Task: estimate the DFT-r2SCAN result for a neutral Ca self-interstitial (Ca_i) in tetragonal CaLa2Pd2 in P4/mbm (30-atom cell).
Answer: density of states within about 0.4 eV of the Fermi energy 0.831 states/eV per atom

Q: What does DFT-HSE06 give for substitutional Cl on the Se site (Cl_Se) (site 2 of 4) in rhombohedral ordered Cd0.625Hg0.375S0.5Se0.5 in R3m (1 in 12)?
A: The theoretical widest DOS gap near the Fermi level EF is 0.554 eV and the theoretical ε(lowest unoccupied) − ε(highest occupied) is 0.000 eV.

Q: What does DFT-r2SCAN give for substitutional Cl on the S site (Cl_S) (next to 2 Mo and 1 W) in a sheet of ordered W0.5Mo0.5SSe (1 in 12) (remark: doubtful)?
A: The ΔE_sub is 1.2 eV.

Task: estimate the rVV10 result for monoclinic HfTaSeS3 in Pm.
Answer: density of states within about 0.4 eV of the Fermi energy 0.392 states/eV per atom

Q: What does DFT-r2SCAN give for monoclinic ordered Hf0.5Ti1.5NbC3 in C2/m?
A: The density of states within about 0.4 eV of the Fermi energy is 0.258 states/eV per atom.

Task: estimate the N12 result for cubic SrPt4Ge12 in Im-3.
Answer: density of states within about 0.4 eV of the Fermi energy 0.481 states/eV per atom

Q: What does DFT-r2SCAN give for the (10-10) surface of Hf2Ni4ZnAl in P-3m1 (10.5 Å film)?
A: The average distance from each atom to its closest neighbor is 2.426 Å, the film thickness measured between the outermost atomic centers is 9.127 Å and the minimum interatomic distance is 2.353 Å.

Task: estimate the BEEF-vdW result for substitutional Ag on the Cd site (Ag_Cd) in monoclinic ordered Cs2Cd0.5Zn0.5Pb in C2/m (1 in 4) (remark: doubtful: it includes the strain energy of another functional's geometry).
Answer: ΔE_sub 0.5 eV

Q: What does DFT-r2SCAN give for substitutional Al on the Hg site (Al_Hg) (site 2 of 2) in tetragonal ordered Cd0.25Hg0.75Te in P-4m2 (1 in 12)?
A: The lattice parameter a is 4.653 Å, the lattice parameter c is 13.09 Å, the mean dopant–neighbour distance over the 4 closest atoms is 2.672 Å and the per-atom volume change ΔV/V0 is -0.083 %.

Q: What does DFT-HSE06 give for a (11-20)-oriented hexagonal Sc4C2SbTe surface in P-6m2 (5.2 Å film)?
A: The theoretical Eg is 0.0 eV.

Task: estimate the OFR2 result for a neutral Ga vacancy in Co2Ga2Sn in P-3m1 (30-atom cell).
Answer: density of states within about 0.4 eV of the Fermi energy 0.802 states/eV per atom and spin polarization P close to the Fermi level -15.71 %

Q: What does DFT-r2SCAN give for a neutral missing Ga atom (v_Ga) (site 6 of 7) in monoclinic ordered In0.125Ga0.875P0.625As0.375 in Pm (32-atom cell)?
A: The avg. 1NN radial relaxation around the defect (+ outward, − inward) is -0.007 Å and the max. displacement of host atoms is 0.086 Å.

Q: What does DFT-HSE06 give for the (10-10) surface of MgCu2 in P63/mmc (12.8 Å film)?
A: The theoretical Eg is 0.0 eV.
As measured, bulk MgCu2 (Fd-3m) has a band gap of 0 eV (a metal, no gap).

Task: estimate the PET-OMat-S (machine-learned potential) result for tetragonal BaRhB in P4/nmm.
Answer: cell volume per atom 25 Å^3/atom

Q: What does DFT-PBEsol give for tetragonal Sr2Cu in I4/mmm?
A: The formation energy is 0.1 eV atom⁻¹.

Task: estimate the DFT-PBEsol result for a (001) surface slab of NbIr (about 10 Å thick, with V for the outermost Nb).
Answer: density of states within about 0.2 eV of the Fermi energy 1.063 states/eV per atom

Task: estimate the DFT-r2SCAN result for a (001) surface slab of MgRhZn (about 14 Å thick (on the ordered crystal's own axes), with In for the outermost Mg).
Answer: density of states within about 0.2 eV of the Fermi energy 0.446 states/eV per atom

Task: estimate the DFT-HSE06 result for a (10-10)-oriented hexagonal Sc3CoIn surface in P63/mmc (17.7 Å film).
Answer: density of states within about 0.2 eV of the Fermi energy 0.514 states/eV per atom

Task: estimate the rMS-RPBEl result for hexagonal SrRuO3 in P63/mmc.
Answer: density of states within about 0.4 eV of the Fermi energy 0.365 states/eV per atom, spin polarization P close to the Fermi level -20.16 % and largest local spin magnetic moment μ_spin 0.695 Bohr magnetons
In the lab, SrRuO3 (perovskite, Pnma) shows an ordered moment of 1.4 μB (for Ru, neutron diffraction).

Task: estimate the DFT-PBEsol result for substitutional Zn on the Ni site (Zn_Ni) (6-fold site) in CaCu5-type LaNi5 in P6/mmm (10% Zn).
Answer: spin polarization P close to the Fermi level -11.95 %, net spin magnetisation per cell 1.04 Bohr magnetons and largest local spin magnetic moment μ_spin 0.171 Bohr magnetons

Task: estimate the DFT-HSE06 result for a neutral missing Ni atom (v_Ni) in tetragonal Mg2Rh5NiB2 in P4/mbm (40-atom cell) (remark: doubtful).
Answer: net spin magnetisation per cell 4.207 Bohr magnetons

Task: estimate the DFT-HSE06 result for a (10-10)-oriented rhombohedral Sc2BiSe surface in R-3m (3.4 Å film).
Answer: workfunction 4.0 eV

Task: estimate the MACE-MPA-0 (machine-learned potential) result for substitutional Li on the Pd site (Li_Pd) (site 1 of 3) in monoclinic Ca3La3Pd4 in C2 (1 in 12).
Answer: ΔE_sub 1.8 eV

Q: What does DD-r²SCANH give for substitutional Ag on the Si site (Ag_Si) in pyrite-type SiN2 (1 in 16)?
A: The net spin magnetisation per cell is 1 Bohr magnetons and the largest local spin magnetic moment μ_spin is 0.347 Bohr magnetons.

Task: estimate the DFT-HSE06 result for a (010)-oriented monoclinic ordered Mg0.5Cd0.5S0.5Se0.5 surface in Cm (10.4 Å film).
Answer: ionization energy 6.7 eV

Task: estimate the DFT-HSE06 result for a neutral Rh-on-Mg antisite defect (Rh_Mg) in tetragonal MgRh2Al in P4/mmm (32-atom cell).
Answer: density of states within about 0.4 eV of the Fermi energy 0.277 states/eV per atom

Q: What does r²SCAN+SOC give for a (100)-oriented tetragonal CaAu2GaAl surface in P4/nmm (6.5 Å film) (remark: doubtful)?
A: The density of states within about 0.2 eV of the Fermi energy is 0.422 states/eV per atom.

Q: What does DFT-r2SCAN give for a (100)-oriented tetragonal HfFe4Ge2 surface in P42/mnm (6.9 Å film)?
A: The workfunction is 4.5 eV.

Task: estimate the DFT-PBEsol result for a (100)-oriented orthorhombic ordered Cd0.4Zn0.6S0.4Se0.6 surface in Imm2 (6.0 Å film).
Answer: specific surface energy 0.4 J m⁻²

Q: What does DFT (LDA) give for rhombohedral Y8Sb3PTe4 in R-3m?
A: The density of states within about 0.4 eV of the Fermi energy is 0.402 states/eV per atom.

Task: estimate the BEEF-vdW result for Cr substituting for Mo in W2MoS4Se2 in P-6m2 (1 in 4).
Answer: theoretical widest DOS gap near the Fermi level EF 1.002 eV and theoretical ε(lowest unoccupied) − ε(highest occupied) 1.002 eV

Q: What does MVS give for the (110) surface of VNi in P4/nmm (10.4 Å film)?
A: The workfunction is 4.8 eV.